{"formula": "YScGa2N4", "sg": "P2/m", "xc": "SevenNet-l3i5 (machine-learned potential)", "Voigt–Reuss–Hill shear modulus [GPa]": 50.85, "E_Hill [GPa]": 139.9, "ν (Hill average)": 0.375, "vL (polycrystal) [km s⁻¹]": 6.561, "polycrystalline transverse sound velocity [km s⁻¹]": 2.930, "Debye temperature from elastic constants [K]": 435.5}
{"formula": "Ta3VO8", "sg": "C222", "xc": "DFT-PBE", "remark": "doubtful", "heat of formation [eV per atom]": -2.62}
{"formula": "(11-20)-oriented Cd2S2SeZn surface", "sg": "P3m1", "case": "d_slab = 8.3 Å", "xc": "AM05", "specific surface energy [J/m^2]": 0.40}
{"formula": "tetragonal PtS", "xc": "DFT-PBEsol", "Voigt–Reuss–Hill shear modulus [GPa]": 33.84, "E_Hill [GPa]": 94.38, "elastic tensor component C11 [GPa]": 211.2, "elastic tensor component C12 [GPa]": 66.18, "elastic tensor component C13 [GPa]": 139.7, "elastic tensor component C33 [GPa]": 326.8}
{"formula": "(001)-oriented tetragonal MoO2 surface", "case": "d_slab = 6.3 Å", "xc": "DFT-PBEsol", "remark": "doubtful: the cells may differ in a second way, such as a distortion that only some of them made, so their differences needn't come from the stated change", "DOS within ~0.2 eV of EF [states/eV per atom]": 0.322, "maximum spin magnetic moment on a single atom [μ_B]": 0.000}
{"formula": "ordered W0.5Mo0.5O3", "sg": "Amm2", "case": "freestanding sheet, 1 monolayer", "xc": "DFT-PBEsol", "remark": "doubtful", "WF [eV]": 8.02}
{"formula": "(11-20)-oriented HfO6Ta2 surface", "sg": "P-3m1", "case": "d_slab = 3.6 Å", "xc": "DFT-PBEsol", "mean nearest-neighbour (NN) spacing [Å]": 1.995, "vertical distance between the film's topmost and bottommost nuclei [Å]": 2.232, "separation of the closest pair of atoms [Å]": 1.973}
{"formula": "InSbSeTe2", "sg": "R3m", "case": "tellurium-site arsenic (As_Te) (6-fold site), on 1 of 14 sublattice sites", "xc": "r²SCAN+D3(BJ)", "ΔE_sub [eV]": 0.95}
{"formula": "LaLuO3", "sg": "P3m1", "xc": "DFT-PBE", "heat of formation [eV per atom]": -3.48}
{"formula": "(100)-oriented ordered Hf0.5Zr0.5S2 surface", "sg": "I-4m2", "case": "d_slab = 7.6 Å", "xc": "DFT-PBEsol", "remark": "doubtful: it includes the strain energy of another functional's geometry", "specific surface energy [J/m^2]": 0.46}
{"formula": "CoNi3Si8", "sg": "Pm-3m", "case": "nickel-site ruthenium (Ru_Ni), on 1 of 12 sublattice sites", "xc": "LAK", "remark": "doubtful", "DOS within ~0.4 eV of EF [states/eV per atom]": 0.140}
{"formula": "CaCH2O3Cl", "sg": "C2/m", "case": "calcium-site lanthanum (La_Ca), on 1 of 4 sublattice sites", "xc": "SCAN", "remark": "doubtful: it includes the strain energy of another functional's geometry", "ΔE_sub [eV]": -0.23}
{"formula": "(001)-oriented CrB-type CaSi surface", "sg": "Cmcm", "case": "d_slab = 15.6 Å", "xc": "DFT-PBEsol", "DOS within ~0.2 eV of EF [states/eV per atom]": 0.276}
{"formula": "(110)-oriented CMo surface", "sg": "F-43m", "case": "d_slab = 11.5 Å", "xc": "DFT-PBEsol", "specific surface energy [J/m^2]": 2.03}
{"formula": "ordered Hg0.4Zn0.6S", "sg": "R3m", "xc": "Stillinger-Weber (force field)", "Voigt–Reuss–Hill shear modulus [GPa]": 27.70, "E_Hill [GPa]": 75.05, "elastic tensor component C11 [GPa]": 130.0, "elastic tensor component C12 [GPa]": 67.17, "elastic tensor component C13 [GPa]": 63.23, "elastic tensor component C33 [GPa]": 127.2}
{"formula": "Al3As2Sb", "sg": "Imm2", "case": "(100) surface, 4.1 Å film", "xc": "hybrid DFT (HSE06)", "E_vac − E_VBM [eV]": 5.93}
{"formula": "GeN4SiSn", "sg": "P2_1/m", "case": "neutral antisite germanium on the silicon sublattice (Ge_Si), 28 atoms per supercell, pure elements as reference", "xc": "SevenNet-l3i5 (machine-learned potential)", "formation enthalpy [eV]": 2.15}
{"formula": "MoS3Se3W2", "sg": "Cm", "xc": "DFT (LDA)", "remark": "doubtful", "CBM effective mass [m₀]": 0.54}
{"formula": "NiPd", "sg": "P-6m2", "xc": "DFT-PBEsol", "length of lattice vector a [Å]": 2.657, "cell length c [Å]": 4.170, "ρ [g cm⁻³]": 10.75, "mean nearest-neighbour (NN) spacing [Å]": 2.588, "separation of the closest pair of atoms [Å]": 2.588}
{"formula": "AgClO4Pb4", "sg": "P4/n", "case": "freestanding sheet, layer count 2", "xc": "rev-vdW-DF2", "CBM depth below vacuum [eV]": 3.20}
{"formula": "(001)-oriented O2Ti surface", "sg": "Pnma", "case": "d_slab = 13.5 Å", "xc": "DFT-PBEsol", "E_vac − E_VBM [eV]": 6.65, "expt.": "O2Ti (P42/mnm): ionisation energy = 7.57 eV (single crystal, (001) face, UPS work function plus XPS valence-band edge)"}
{"formula": "ZnCdGe2P4", "sg": "I-4", "case": "Au substituting for Cd, 1 in 4", "xc": "DFT-PBEsol", "length of lattice vector a [Å]": 5.525, "cell length c [Å]": 10.88, "relative change in volume per atom [%]": -0.941}
{"formula": "SSeSn", "case": "slab model of the (110) surface, parent-cubic {100} orientation, thickness of about 8 Å, with replacement of the outermost sulfur by tellurium", "xc": "HSE06@PBE", "calculated energy gap [eV]": 0.95}
{"formula": "(010)-oriented monoclinic O2Zr surface", "sg": "P2_1/c", "case": "d_slab = 7.8 Å", "xc": "DFT-PBE", "remark": "doubtful: it includes the strain energy of another functional's geometry", "specific surface energy [J/m^2]": 2.27, "expt.": "O2Zr (monoclinic, P21/c): mean surface energy = 2.9 J/m² (surface enthalpy, hydrated surface, averaged over facets, calorimetry on nanoparticles)"}